Calculated properties

HSE predicts that beryllium silicate [R-3] has a calculated E<sub>g</sub> (direct) of 7.97 eV, a density of 2.97 g/cm^3 and a formation energy with respect to competing phases of -2 meV atom⁻¹. Experiment gives it a band gap of 8.5 eV (single crystal, 300 K, estimate from VUV reflection and luminescence excitation spectra) and a density of 2.96 g/cm³ (phenacite, from X-ray cell). r²SCAN gives Ge1 Hf1 Mn1 [P-62m] a site magnetic moment (max.) of 3.35 μ_B, a net magnetization of 0.66 T and a magnitude of the spin polarisation P at the Fermi energy of 2 %. r²SCAN gives TmPt4Hg [F-43m] a cell volume per atom of 17.9 Å3/atom. r²SCAN gives Au3 Ca4 Pd2 Pt3 [C2/m] a ΔH<sub>f</sub> of -0.84 eV/atom. r2SCAN+rVV10 predicts that Hg3 S4 Tl2 [Ibam] (NSP calculation) has a calculated bandgap energy of 0.95 eV. Experimentally, Hg3 S4 Tl2 (C2/c) has an optical gap of 2.05 eV (at an unstated temperature). r2SCAN+U predicts that Na2LiFeF6 [Fm-3m] has a cell volume per atom of 11.6 Å3/atom. PBEsol+DMFT at 600 K, paramagnetic predicts that vanadium dioxide [Pca2<sub>1</sub>] (double counting: following, kelvin: 600) has a paramagnetic DMFT band gap of 0.0 eV, a DMFT mass enhancement of 4.2, a linear specific-heat coefficient γ (DMFT, per f.u.) of 40.5 mJ/(mol K²), a largest long-time local moment (z component, paramagnetic DMFT) of 0.9 μ_B and a maximum DMFT instantaneous local moment √⟨m_z²⟩ of 1.57 μ_B. When VO2 (monoclinic, P21/c) is measured, the optical gap is 0.62 eV (semiconducting phase, just below the 340 K transition, optical measurements). r²SCAN predicts that Cu1 Na1 Sb1 [P6<sub>3</sub>/mmc] has a bulk elastic modulus of 36 GPa. r²SCAN predicts that Eu1 Rh1 Sb1 [Pnma] has a net magnetization of 0.00 Bohr magnetons per atom. r²SCAN predicts that zinc chromite [Fd-3m] has a density of 5.39 g/cm^3, a formation energy with respect to competing phases of -57 meV atom⁻¹ and a cohesive energy of 5.11 eV/atom. Measurements on ZnCr2O4 (Fd-3m) find a density of 5.29 g/cm³ (298 K). r²SCAN gives HfRhSi [Pnma] an elastic shear modulus of 108 GPa and a modulus of elasticity of 274 GPa. r²SCAN predicts that Al2 Be1 Ge1 O6 [P2<sub>1</sub>] has an elastic shear modulus of 150 GPa and a modulus of elasticity of 371 GPa.